Computed values

Sc2C (space group P-3m1), Hf substituting for Sc, 1 in 18 / r2SCAN / unit cell dimension a: 3.319 Å / length of lattice vector c: 5.635 Å / average distance from the dopant site to its 3 nearest neighbors: 2.208 Å / change in cell volume per atom: -0.649 %
Mn6BGe2 (space group P-62m) / r2SCAN / unit cell dimension a: 6.466 Å / length of lattice vector c: 3.177 Å
Ta4HfB6 (space group #10) / r2SCAN / unit cell dimension a: 3.157 Å / lattice constant b: 3.323 Å / length of lattice vector c: 11.50 Å / theoretical density: 13.44 g/cc / mean NN distance: 2.110 Å / mean interatomic distance between hafnium and its 12 nearest neighbouring atoms: 2.486 Å
BaAgSb (space group #194) / r2SCAN / unit cell dimension a: 4.866 Å / length of lattice vector c: 9.314 Å [experiment: a = 4.837, c = 9.177 Å (diffraction)]